Simulation summary

Q: What does DFT-HSE06 give for TiK₂OF₄ (space group P4mm)?
A: The E$_f$ is -3.23 eV atom⁻¹.

Task: estimate the DFT-r2SCAN result for Cs4PbSF4 (space group Cm).
Answer: E$_f$ -2.37 eV atom⁻¹

Q: What does r2SCAN+rVV10 give for SnKC$_3$Sb (space group P-3m1)?
A: The E$_f$ is -0.17 eV atom⁻¹.

Q: What does DFT-r2SCAN give for Pd$_4$LuYb$_3$ (space group Im-3m)?
A: The E$_f$ is -0.85 eV atom⁻¹.

Task: estimate the DFT-r2SCAN result for ScLi$_{12}$F$_{15}$ (space group C2/m).
Answer: E$_f$ -3.31 eV atom⁻¹

Task: estimate the optB86b-vdW result for Zr4HI5 (space group C2/m).
Answer: E$_f$ -0.66 eV atom⁻¹

Q: What does DFT-HSE06 give for double perovskite WCdBa$_2$O$_6$?
A: The E$_f$ is -2.42 eV atom⁻¹.

Task: estimate the r2SCAN+rVV10 result for BaBiTe3 (space group P4/nmm).
Answer: E$_f$ -0.96 eV atom⁻¹

Task: estimate the DFT-r2SCAN result for Heusler PbPd$_2$Ho.
Answer: E$_f$ -0.76 eV atom⁻¹

Q: What does DFT-r2SCAN give for NaCu2P (space group P4/nmm)?
A: The E$_f$ is -0.31 eV atom⁻¹.

Q: What does DFT-r2SCAN give for AuLi$_7$K$_2$ (space group Amm2)?
A: The E$_f$ is -0.11 eV atom⁻¹.

Q: What does DFT-PBEsol give for SrHg2Ga2 (space group I4/mmm)?
A: The E$_f$ is -0.38 eV atom⁻¹.

Q: What does DFT-PBEsol give for CdTi$_2$C MAX phase?
A: The E$_f$ is -0.60 eV atom⁻¹.

Measurements on CoSi2 (Fm-3m) find a formation enthalpy of -24.6 kcal/mol (298 K).
Q: What does DFT-PBEsol give for fluorite-type CoSi$_2$?
A: The E$_f$ is -0.58 eV atom⁻¹.

In experiments on BiSI (Pnma), the formation enthalpy is -116.3 kJ/mol, or -0.4018 eV/atom (powder, 298 K, decomposition pressure measurements).
Task: estimate the DFT-r2SCAN result for BiSI (space group Pmmn).
Answer: E$_f$ -0.46 eV atom⁻¹

Task: estimate the r2SCAN+D4 result for Cd$_2$SCl$_2$ (space group I-4m2).
Answer: E$_f$ -1.11 eV atom⁻¹

Task: estimate the DFT-r2SCAN result for KSnAs3O6 (space group R3).
Answer: E$_f$ -1.41 eV atom⁻¹

Task: estimate the r2SCAN+rVV10 result for CsNi3As3 (space group P63/m).
Answer: E$_f$ -0.35 eV atom⁻¹

When MnS (alabandite, Fm-3m) is measured, the formation enthalpy is -49 kcal/mol (298 K).
Task: estimate the r2SCAN+rVV10 result for MnS (space group P6$_3$/mmc).
Answer: E$_f$ -1.10 eV atom⁻¹

Q: What does DFT-r2SCAN give for ordered Hg$_{0.25}$Zn$_{0.75}$ (space group P6$_3$/mmc)?
A: The E$_f$ is 0.09 eV atom⁻¹.

Task: estimate the r2SCAN+rVV10 result for PtRb$_2$H$_3$Br$_3$ (space group P31m).
Answer: E$_f$ -0.94 eV atom⁻¹

Task: estimate the DFT-r2SCAN result for Pt$_2$CaO$_4$ (space group P4$_2$/mmc).
Answer: E$_f$ -1.33 eV atom⁻¹

Q: What does DFT-r2SCAN give for ZrB$_6$ (space group Pm-3m)?
A: The E$_f$ is -0.06 eV atom⁻¹.

Q: What does DFT-r2SCAN give for Nb4FeBe (space group P4/mcc)?
A: The E$_f$ is 0.00 eV atom⁻¹.